DFT results

Within r²SCAN+U+rVV10, V₂LiCl₆ [P312] is found to have a maximum local magnetic moment of 2.14 Bohr magnetons, a net magnetization of 0.00 T and a FM stabilisation energy against the most favourable competing order of -1 meV per magnetic atom.

Within r²SCAN, PaN₂ [C2/c] is found to have a maximum local magnetic moment of 0.36 Bohr magnetons, a net magnetization of 0.21 T, a modulus of the electron spin polarization P(EF) of 12 % and a FM stabilisation energy against the most favourable competing order of 7 meV per magnetic atom.

Within r²SCAN, GaTcVNb [F4̄3m] is found to have a maximum local magnetic moment of 1.90 Bohr magnetons, a net magnetization of 0.39 T, a modulus of the electron spin polarization P(EF) of 100 % and a FM stabilisation energy against the most favourable competing order of 160 meV per magnetic atom.

Within r²SCAN, NiK₄O₄ [P4₂/nmc] is found to have a maximum local magnetic moment of 1.97 Bohr magnetons, a net magnetization of 0.00 T and a FM stabilisation energy against the most favourable competing order of -4 meV per magnetic atom.

Within r²SCAN, Ce2Mn2Fe15 [R-3m] is found to have a maximum local magnetic moment of 3.53 Bohr magnetons, a net magnetization of 1.86 T and a modulus of the electron spin polarization P(EF) of 59 %.

Within r²SCAN+U, Fe₂GeO₅ [P1̄] is found to have a maximum local magnetic moment of 3.90 Bohr magnetons, a net magnetization of 0.00 T and a FM stabilisation energy against the most favourable competing order of -103 meV per magnetic atom.

FeCo₂Cl₆ [Pnnm] was studied in r²SCAN+U+rVV10, where its maximum local magnetic moment equals 3.60 Bohr magnetons, its net magnetization equals 0.00 T and its FM stabilisation energy against the most favourable competing order equals -28 meV per magnetic atom.

Eu₉O₆N₂Cl₂ [R3̄m] was studied in GGA-PBE, where its maximum local magnetic moment equals 6.57 Bohr magnetons, its modulus of the electron spin polarization P(EF) equals 100 % and its FM stabilisation energy against the most favourable competing order equals 6 meV per magnetic atom.

cubic perovskite EuCsF₃ was studied in r²SCAN+rVV10 (remark: the magnetic order is undecided), where its maximum local magnetic moment equals 6.70 Bohr magnetons, its net magnetization equals 0.76 T, its modulus of the electron spin polarization P(EF) equals 90 % and its FM stabilisation energy against the most favourable competing order equals 3 meV per magnetic atom.

Within r²SCAN, LiGdF4 [I41/a] is found to have a maximum local magnetic moment of 6.87 Bohr magnetons, a net magnetization of 0.00 T and a FM stabilisation energy against the most favourable competing order of 0.0 meV per magnetic atom.

Within r²SCAN+U+rVV10, Pd₃Ni₂Cl₁₀ [C2/m] is found to have a maximum local magnetic moment of 1.67 Bohr magnetons, a net magnetization of 0.00 T and a FM stabilisation energy against the most favourable competing order of -6 meV per magnetic atom.

Within r²SCAN, Fe₃Ni₆Si₃O₁₆ [C2] is found to have a maximum local magnetic moment of 3.64 Bohr magnetons, a net magnetization of 0.69 T and a FM stabilisation energy against the most favourable competing order of -87 meV per magnetic atom.

Al₄NiEuSi₂ [P4/mmm] was studied in r²SCAN, where its maximum local magnetic moment equals 6.77 Bohr magnetons, its net magnetization equals 0.59 T, its modulus of the electron spin polarization P(EF) equals 22 % and its FM stabilisation energy against the most favourable competing order equals 7 meV per magnetic atom.

Within r²SCAN, FePO₄ (ferric orthophosphate) [Pnma] is found to have a maximum local magnetic moment of 3.75 Bohr magnetons, a net magnetization of 0.00 T and a FM stabilisation energy against the most favourable competing order of -42.7 meV per magnetic atom.

Within GGA-PBE, KFeO₂ (potassium monoferrite) [I4̄2d] is found to have a maximum local magnetic moment of 3.20 Bohr magnetons, a net magnetization of 0.00 T and a FM stabilisation energy against the most favourable competing order of -639.7 meV per magnetic atom. As measured, KFeO2 (Pbca) has an ordered moment of 3.91 μB (for Fe, neutron powder diffraction).

Within r²SCAN, Co6Rh [R-3] is found to have a maximum local magnetic moment of 2.02 Bohr magnetons, a net magnetization of 1.79 T, a modulus of the electron spin polarization P(EF) of 66 % and a FM stabilisation energy against the most favourable competing order of 236 meV per magnetic atom.

Mg₂CuO₃ [C2/c] was studied in r²SCAN (remark: the magnetic order is undecided), where its maximum local magnetic moment equals 0.66 Bohr magnetons, its net magnetization equals 0.00 T and its FM stabilisation energy against the most favourable competing order equals 0.0 meV per magnetic atom.

Within r²SCAN+rVV10, TlFeAs [Cmme] is found to have a maximum local magnetic moment of 2.84 Bohr magnetons, a net magnetization of 0.00 T, a modulus of the electron spin polarization P(EF) of 0.0 % and a FM stabilisation energy against the most favourable competing order of -211.5 meV per magnetic atom.

Within r²SCAN+U, V₂Pb₄Na₂O₉ [C2] (remark: the magnetic order is undecided) is found to have a maximum local magnetic moment of 0.73 Bohr magnetons, a net magnetization of 0.08 T and a FM stabilisation energy against the most favourable competing order of 0.0 meV per magnetic atom.

Eu₂BrClF₂ [P4mm] was studied in r²SCAN (remark: the magnetic order is undecided), where its maximum local magnetic moment equals 6.78 Bohr magnetons, its net magnetization equals 1.32 T and its FM stabilisation energy against the most favourable competing order equals 0.0 meV per magnetic atom.

Within r²SCAN, TcCrLaBaO₆ [F4̄3m] is found to have a maximum local magnetic moment of 2.25 Bohr magnetons, a net magnetization of 0.00 T and a FM stabilisation energy against the most favourable competing order of -258 meV per magnetic atom.

Within r²SCAN+U, α-manganese(II) orthogermanate is found to have a maximum local magnetic moment of 4.27 Bohr magnetons, a net magnetization of 0.00 T and a FM stabilisation energy against the most favourable competing order of -21 meV per magnetic atom.

Within r²SCAN+rVV10, Tl3Mo2Cl9 [R3m] is found to have a maximum local magnetic moment of 1.65 Bohr magnetons and a net magnetization of 0.00 T.

Within r²SCAN, V₈MgO₉ [C2/m] is found to have a maximum local magnetic moment of 2.09 Bohr magnetons, a net magnetization of 0.00 T and a FM stabilisation energy against the most favourable competing order of -413.7 meV per magnetic atom.